First-principles data

[vdW-DF3-opt2] monoclinic Bi2 Ca1 O4 in C2/m, #12, (001) surface plane, 6.1 Å slab: calculated band gap = 2.17 eV
[r2SCAN+D3(BJ)] YB2C in Pbam: calculated band gap = 0.00 eV
[DFT-r2SCAN] tetragonal O4 Sn1 Zr1 in I4₁md, #109: calculated band gap = 2.99 eV
[optPBE-vdW] trigonal Al1 As4 In3 in P3m1, #156 (remark: doubtful: the gap is so narrow that the bands may be crossed or inverted): calculated band gap = 0.04 eV
[BEEF-vdW] cubic Fe1 Ru1 Sn1 Zr1 in F4̄3m, #216, (110) surface plane, 4.4 Å slab: calculated band gap = 0.00 eV
[HISS] Mg2Cd3STe4 in R3m, (11-20) surface, 6.7 Å film: calculated band gap = 2.94 eV
[DFT-HSE06] Au4Ag3Sn2 in C2/m: calculated band gap = 0.00 eV
[DFT-PBEsol] monoclinic Ca2 Cu2 Ga1 in C2/c, #15, (010) surface plane, 8.3 Å slab: calculated band gap = 0.00 eV
[rev-vdW-DF2] hexagonal B1 N1 in P6̄m2, #187: calculated band gap = 4.29 eV; vs observed: optical gap 6.04 eV (deep-UV cryogenic micro-photoluminescence of the exciton)
[DFT-PBEsol] monoclinic Pd4 Sr3 Y1 in Cm, #8 (remark: doubtful: it relaxed to a cell whose proportions differ from the given one's by over 8%): calculated band gap = 0.00 eV
[SCAN+rVV10] orthorhombic Cd1 Pb2 Te3 in Immm, #71, (001) surface plane, 13.2 Å slab: calculated band gap = 0.61 eV
[HISS] monoclinic F4 Nb1 O1 Tl1 in C2, #5, (100) surface plane, 13.9 Å slab: calculated band gap = 5.17 eV